Calculated properties

formula  space group  case  experimental value  functional  remark  volume [Å³ per atom]
SrIn<sub>2</sub>O<sub>4</sub>  P2<sub>1</sub>/m  -  SrIn2O4 (Pnma): volume = 13.10 Å³/atom (diffraction)  PBEsol  -  15
ZrSc  Pmma  1/1 superlattice  -  TPSS  -  23
AgBSSe  I2<sub>1</sub>2<sub>1</sub>2<sub>1</sub>  -  -  PBEsol  -  17
orthorhombic TiPd martensite  -  (100)-plane biaxial strain: -1.2%  unstrained TiPd (Pm-3m): volume = 16.08 Å³/atom (diffraction)  r2SCAN  -  15
HfMgB<sub>4</sub>  P6/mmm  1/1 superlattice  -  PBEsol  -  10
Ga<sub>3</sub>Al<sub>2</sub>P<sub>4</sub>As  R3m  -  -  PBEsol  -  21
Sc<sub>2</sub>Ag<sub>4</sub>Cu<sub>2</sub>B  I4/mmm  -  -  PBEsol  -  16
NbZn<sub>2</sub>Ga  P4/mmm  under uniaxial strain of -2.25% in the [100] direction  -  PBEsol  -  15
V<sub>2</sub>TaMoSi<sub>4</sub>  Pmm2  -  -  HSE06  -  14
Fr<sub>2</sub>MoOI<sub>5</sub>  I4mm  -  -  PBEsol  not the ground state  41
Ta<sub>2</sub>Ru  P-3m1  -  -  SevenNet-l3i5 (machine-learned potential)  -  17
ZrSi2C3  Imm2  -3% uniaxial strain along [010]  -  HSE06  -  12
BeSiAs<sub>2</sub>  Pna2<sub>1</sub>  -  -  HSE06  -  19
ScTaP<sub>2</sub>  P4/mmm  -  -  HSE06  -  17
CaHfIrAl  F-43m  -  -  OFR2  -  18
C40 TiSi2  P6222  -  TiSi2 (Fddd): volume = 14.14 Å³/atom (diffraction)  LDA  -  14
Ga<sub>3</sub>AlN<sub>2</sub>Sb<sub>2</sub>  Cmm2  -  -  r2SCAN  -  19
chalcopyrite CdSiAs2  I-42d  -1% biaxial strain in the (100) plane  -  HISS  -  23
Ti<sub>2</sub>HfNbC<sub>4</sub>  P4mm  -  -  PET-MAD-S 1.6 (machine-learned potential)  -  11
LuTi<sub>2</sub>Ga<sub>4</sub>  I4/mmm  under uniaxial strain of +1.2% in the [001] direction  -  PET-OMAD-S (machine-learned potential)  -  17
Hf<sub>2</sub>Nb<sub>2</sub>VN<sub>5</sub>  P3m1  -  -  MS-PBEl  -  11
ordered Si<sub>0.25</sub>Ge<sub>0.75</sub>  R3m  (0001)-plane biaxial strain: +1.5%  -  r²SCAN+rVV10  -  22
LaNiN  P4<sub>2</sub>/mmc  -  -  MACE-MPA-0 (machine-learned potential)  -  17
La<sub>3</sub>N<sub>2</sub>Se  C2/m  -  -  HSE06  -  21
Li<sub>2</sub>O  P4<sub>2</sub>/mnm  under uniaxial strain of +0.75% in the [100] direction  unstrained Li2O (Fm-3m): volume = 8.19 Å³/atom (diffraction)  r2SCAN  -  9
ZnScInSSe₃  P1, no. 1  -  -  PBEsol  -  26
LaMo<sub>2</sub>Si<sub>2</sub>C  P4/mmm  -  -  vdW-DF-cx  -  16
HgAlGaSe<sub>2</sub>  C2/m  -  -  LDA  -  26
HfNb<sub>3</sub>Ru<sub>2</sub>N<sub>6</sub>  P3m1  -  -  r²SCAN+SOC  -  11
ordered Sn<sub>0.5</sub>Ge<sub>0.5</sub>O<sub>2</sub>  I-4m2  (001)-plane biaxial strain: +2%  -  rigid-ion Morse (force field)  -  12
Nb2Cr3Mo  R-3m  -  -  SevenNet-0 (machine-learned potential)  -  15
InGa<sub>6</sub>P<sub>7</sub>  R3m  -  -  PBEsol  -  21